Simulation summary

compound, space group, system, theory, result, experiment
orthorhombic AgCd2InS4, Pmn2_1, -, r2SCAN+rVV10, net moment 0.00 μB/atom, -
α-Bi2O2(SeO3), Aem2, -, r2SCAN+rVV10, shear modulus 25 GPa; Young's modulus 65 GPa, -
LiZr2Sb3, P-4m2, -, r2SCAN+rVV10, net moment 0.00 μB/atom, -
orthorhombic AlLa3Te6(021), Cmc2_1, -, r2SCAN+rVV10, surface energy 0.51 J/m2, -
Al6Ge5, R-3c, -, HSE06, "least vertical distance from the electrons' band to the next, near its edge, in HSE06, up to 5 eV 0.17 eV", -
rhombohedral Ni2O6SbTl, R3, -, r2SCAN+U, energy of formation -1.31 eV/atom, -
Al4SiC4, P63mc, -, phonons at Γ and the response to a field (r2SCAN+rVV10), "static permittivity, as AMSET was given it 14.4; polar phonon's effective energy 87 meV", -
tetragonal ZnZr2, I4/mmm, -, vdW-DF-cx, density 6.94 g/cm³; energy above competing phases 21 meV/atom; states at Fermi level 1.16 per eV per atom, -
orthorhombic GaGe3Ni4(150), Pmc2_1, NM calculation, r2SCAN, surface energy 1.36 J/m2, -
tetragonal Cu4Nb5Si4(110), I4/m, -, r2SCAN, surface energy 2.09 J/m2, -
monoclinic tungsten(IV) chloride, C2/m, -, rev-vdW-DF2, energy of formation -1.02 eV/atom, formation enthalpy = -443.08 kJ/mol (298 K)
orthorhombic AlTi4Zn3, Pmmm, -, r2SCAN, volume 15.6 Å³/atom, -
La4SiO2, R-3m, -, r2SCAN, volume 24.2 Å³/atom, -
rhombohedral Na2O6TeTi, R3, -, HSE06, calculated band gap 4.48 eV, -
orthorhombic Ca2Si, Pnma, -, "an independent-particle absorption spectrum (r2SCAN+rVV10, shifted to HSE06's gap)", calculated height of the onset of absorption above the band gap 0.44 eV; birefringence at 589 nm 1.169; refractive index at 589 nm 4.56, "Ca2Si (Pnma): refractive index = 3.53 (film, transmission and reflection spectra)"
orthorhombic Cd2MgTe3, Imm2, "temperature: 300, grain: 20, mass of: Mg, mass: 112.4", "Boltzmann equation in the hybrid HSE06, with Mg's mass set to 112.4", "share of the lattice thermal conductivity that is tunnelling between modes at 300 K by the Boltzmann equation in HSE06, with one element's mass changed 1.48 %; share of the heat-carrying phonons' scattering that is by four-phonon collisions at 300 K by the Boltzmann equation in HSE06, with one element's mass changed 21.9 %; free path beyond which half of the heat is carried at 300 K by the Boltzmann equation in HSE06, with one element's mass changed 193.9 nm; lattice thermal conductivity along a at 300 K by the Boltzmann equation in HSE06, with one element's mass changed 6.66 W/(m K); lattice thermal conductivity along b at 300 K by the Boltzmann equation in HSE06, with one element's mass changed 6.32 W/(m K); lattice thermal conductivity along c at 300 K by the Boltzmann equation in HSE06, with one element's mass changed 6.46 W/(m K)", -
Fe3Ir4, I4/mmm, -, r2SCAN, shear modulus 139 GPa; Young's modulus 353 GPa, -
stannite CuInS4Zn2, I-42m, -, r2SCAN+rVV10, density 4.51 g/cm³; energy above competing phases 5 meV/atom; cohesive energy 3.60 eV/atom, -
Hf2AlC MAX phase, P63/mmc, pair: Al Hf, a learned potential, "cost of the cheapest exchange of two atoms by a learned potential, in cells that it relaxed and DFT didn't 3.51 eV; height of the lowest other order in the smallest cells, or in any if it lies clearly below the crystal, by a learned potential, in cells that it relaxed and DFT didn't 277 meV per atom", -
B2 HgLi(210), -, -, r2SCAN, surface energy 0.64 J/m2, -
monoclinic Ca2Cu3Si5, Pm, -, r2SCAN, "highest vibration at Γ, without the longitudinal shift 417 cm⁻¹; lowest optical vibration 55 cm⁻¹; frequency of Ca in step with its own copies 180.7 cm⁻¹", -
tetragonal Hf3Si, P4_2/n, -, r2SCAN, net moment 0.00 μB/atom, -
orthorhombic O6SbTlW, Ima2, -, HSE06, calculated band gap 4.21 eV, -
monoclinic CuO6SbV, Pc, -, r2SCAN+U, volume 10.6 Å³/atom, -